{"compound": "Cr3Si-type Ti3Pt (221)", "method": "r2SCAN+rVV10", "surface energy [J m-2]": 2.54}
{"compound": "Rh6Al19", "space_group": "C2/m, #12", "method": "r²SCAN", "mean atomic volume [Å^3/atom]": 15.7}
{"compound": "MgZr4N5", "space_group": "I4/m, #87", "system": "O_{i} defect", "method": "r²SCAN", "O binding energy (one added atom) [eV]": 0.58, "relaxation volume Ω_rel of an interstitial oxygen atom [Å3]": 11.9, "O-induced change in net cell magnetic moment (one atom added) [μ_B]": 0.00}
{"compound": "MgSn(AsO4)2", "space_group": "C2/m, #12", "method": "r²SCAN", "net magnetic moment μ [Bohr magnetons per atom]": 0.00}
{"compound": "ordered NaI0.2Cl0.8", "space_group": "R-3m, #166", "method": "r²SCAN", "net magnetic moment μ [Bohr magnetons per atom]": 0.00}
{"compound": "Sc2TaRu5Si2", "space_group": "P4/mbm", "method": "r2SCAN+rVV10", "mean atomic volume [Å^3/atom]": 15.1}
{"compound": "TiNb4C4 (101)", "space_group": "C2/m, #12", "method": "RPBE", "remark": "on (101), next to Nb", "DFT-RPBE NH3 dissociation barrier starting from the gas-phase molecule [eV]": 0.05, "RPBE activation energy for NH3* dissociation [eV]": 0.68, "RPBE transition-state energy for NH3 dissociation [eV]": 0.052, "E_ads(dissociated NH3, adjacent fragments, RPBE) [eV]": -2.57}
{"compound": "Hf2AuAl3 (11-20)", "space_group": "R-3m, #166", "method": "r²SCAN", "electron work function [eV]": 4.38}
{"compound": "defect chalcopyrite ZnGa2Se4", "space_group": "I-4, #82", "method": "HSE06 with spin-orbit coupling where it matters, averaged at 300 K, over all directions", "avg. mh* at the HSE06 level [mₑ]": 0.80}
{"compound": "triclinic BiNiO3 (010)", "method": "r2SCAN+U+rVV10", "remark": "may be polar", "surface energy [J m-2]": 1.07}
{"compound": "LiGeSbSe3", "space_group": "P21/c, #14", "method": "a fit to the RPA's screening (on r2SCAN's bands)", "range-separation parameter [Å⁻¹]": 1.17}
{"compound": "Nb2BeSi", "space_group": "Amm2, #38", "method": "r²SCAN", "elastic shear modulus [GPa]": 136, "Young's modulus of elasticity [GPa]": 330}
{"compound": "Zr3Zn2O", "space_group": "P4132, #213", "system": "Zn_{i} defect", "method": "r²SCAN", "Zn binding energy (one added atom) [eV]": -1.88, "voltage for inserting one zinc atom [V]": -0.94, "relaxation volume Ω_rel of an interstitial zinc atom [Å3]": 18.0, "Zn-induced change in net cell magnetic moment (one atom added) [μ_B]": -1.72}
{"compound": "monoclinic Ga2Se3", "method": "DD-RSH-CAM with spin-orbit coupling", "computed energy band gap [eV]": 2.45, "experiment": "band gap 2.28 eV (optical absorption edge)"}
{"compound": "CsNdZnTe3", "space_group": "Cmcm", "method": "the study of doping limits (r2SCAN, against HSE06's band edges)", "n-type doping limit below the conduction band minimum [eV]": 0.31, "EF − EV at the p-type doping limit [eV]": -0.37}
{"compound": "Cu5S4 (11-20)", "space_group": "P3m1, #156", "method": "r²SCAN", "remark": "perhaps lowered by a distortion", "surface energy [J m-2]": 0.36}
{"compound": "Rb2HgSiSe4 (101)", "space_group": "I-42m, #121", "method": "r²SCAN", "surface energy [J m-2]": 0.30}
{"compound": "InGeTe2", "space_group": "R-3m", "system": "(10-11) surface", "method": "r2SCAN+rVV10", "surface energy [J m-2]": 0.41}
{"compound": "Mg5SeS4", "space_group": "I4/mmm", "method": "HSE", "formation enthalpy [eV/atom]": -1.54}
{"compound": "Co2TiSi", "space_group": "Fm-3m", "system": "(111) surface", "method": "r²SCAN", "surface energy [J m-2]": 2.75}
{"compound": "YbV4O8", "space_group": "P21/c, #14", "method": "r²SCAN", "D_calc [g/cm3]": 6.04, "decomposition energy ΔEd (compound minus competing phases) [meV per atom]": -13, "cohesive energy (E_coh) [eV/atom]": 6.21}
{"compound": "Y3Pd4Al7", "space_group": "C2/m", "system": "(20-3) surface", "method": "r2SCAN+rVV10", "electron work function [eV]": 3.77}
{"compound": "InTaO3 (001)", "space_group": "C2/m, #12", "method": "the study of adsorption in HSE06+D4 (starting from r2SCAN's structures)", "remark": "at this coverage", "ΔE_H* (HSE06+D4) [eV]": 0.64}
{"compound": "Co3Ir5", "space_group": "C2/c, #15", "method": "r²SCAN", "formation enthalpy [eV/atom]": 0.04}
{"compound": "Hf2Zr2O", "space_group": "P4/mmm", "method": "r2SCAN+rVV10", "mean atomic volume [Å^3/atom]": 18.3}
{"compound": "Ca2(Se2O5)(SeO3)", "space_group": "P-1, #2", "method": "r²SCAN", "D_calc [g/cm3]": 3.78, "decomposition energy ΔEd (compound minus competing phases) [meV per atom]": -9, "cohesive energy (E_coh) [eV/atom]": 4.40}
{"compound": "TbDy3Al8", "space_group": "R3m, #160", "method": "r²SCAN", "remark": "4f moments left out", "net magnetic moment μ [Bohr magnetons per atom]": 0.00}
{"compound": "KTaO3", "space_group": "Pm-3m, #221", "method": "r2SCAN+rVV10", "formation enthalpy [eV/atom]": -2.99, "experiment": "formation enthalpy -1408 kJ/mol (perovskite, powder, calorimetry)"}
{"compound": "InSiTe3", "space_group": "R-3, #148", "method": "HSE06+D3", "computed minimum vertical gap between the valence and conduction bands [eV]": 1.28, "computed band gap including spin-orbit coupling [eV]": 0.98, "D_calc [g/cm3]": 6.03, "decomposition energy ΔEd (compound minus competing phases) [meV per atom]": -60}
{"compound": "α-TiNBr", "space_group": "Pmmn, #59", "method": "r2SCAN+D4", "elastic shear modulus [GPa]": 32, "Young's modulus of elasticity [GPa]": 78}
{"compound": "MnAlSi", "space_group": "I4/mmm, #139", "method": "r²SCAN", "D_calc [g/cm3]": 4.55, "decomposition energy ΔEd (compound minus competing phases) [meV per atom]": 177, "cohesive energy (E_coh) [eV/atom]": 3.97, "density of states at the Fermi energy [per eV per atom]": 0.61}
{"compound": "BaMn3O6", "space_group": "Pnma, #62", "method": "r²SCAN", "mean atomic volume [Å^3/atom]": 12.8}